First-principles data

1. GaSe, sheet, +1.5% biaxial strain in its plane: r2SCAN meta-GGA energy difference ΔE with respect to the unstrained lattice 3.897 meV atom⁻¹, average in-plane stress σ_2D (+ tensile, − compressive) 1.422 N/m
2. ZrGeSi2O8 (C2, monoclinic): PW91 computed energy gap 4.4 eV
3. In2AlPAs2 (Cm, monoclinic): DFT-LDA harmonic mean of the directional hole effective masses 0.119 m_e
4. yttrium sesquioxide (R-3c, rhombohedral), -1.5% biaxial strain in the (0001) plane: HSE06@PBE computed energy gap 6.3 eV [measured: unstrained Y2O3 (Ia-3): band gap = 5.6 eV (approximate)]
5. TaVO5 (Pm, monoclinic), at 10 GPa: PET-OMAD-S (machine-learned potential) cell volume per atom 11 Å³ per atom [measured: TaVO5 (Pnma) at ambient pressure: volume = 16.19 Å³/atom (diffraction)]
6. W2MoSi6 (C222, orthorhombic), +2.4% biaxial strain in the (001) plane: PET-MAD-S 1.6 (machine-learned potential) cell volume per atom 14 Å³ per atom
7. CSi2N4 (P21/m, monoclinic): GFN1-xTB (tight binding) longitudinal sound velocity v_l (polycrystalline) 11.21 km s⁻¹, transverse acoustic velocity v_T in polycrystalline form 5.901 km s⁻¹, Debye temperature from elastic constants 932.2 K
8. K2TaF4Cl2 (P4/mmm, tetragonal): DFT-LDA (remark: doubtful: it relaxed to a cell whose proportions differ from the given one's by over 8%) min. optical phonon freq. at Γ (imag. as negative) -46.13 cm^-1
9. Ga4AlAs5 (Imm2, orthorhombic), -2.25% uniaxial strain along [100], other dimensions held: DFT (PBEsol) (remark: doubtful) energy difference ΔE with respect to the unstrained lattice 5.104 meV atom⁻¹
10. ZnCd3Te4 (P-43m, cubic): WC VRH shear modulus G 13.33 GPa, VRH-averaged elastic modulus E 36.41 GPa, C11 56.71 GPa, C12 39.62 GPa, C44 17.95 GPa
11. Hf2AgCd (P4mm, tetragonal), +1.5% biaxial strain in the (001) plane: DFT (PBE) (remark: doubtful: differences from other cells or methods may come from unequal k-meshes, smearings or other settings; without LO-TO splitting) top zone-centre optical mode 156 cm^-1
12. InGa2P3 (Cmc21, orthorhombic), +2% uniaxial strain along [100]: PW91 average electron effective mass 0.07 m_e
13. CoGe (R-3m), +0.5% biaxial strain in the (11-20) plane: PET-OMat-S (machine-learned potential) cell volume per atom 13 Å³ per atom
14. Ag2InGaTe4 (Ama2, orthorhombic): DFT (PBE) cell volume per atom 34 Å³ per atom
15. IrCuAl3 (P3m1, trigonal): DFT (PBE) cell volume per atom 16 Å³ per atom
16. CsAuC2N2 (R-3): MACE-MPA-0 (machine-learned potential) cell volume per atom 29 Å³ per atom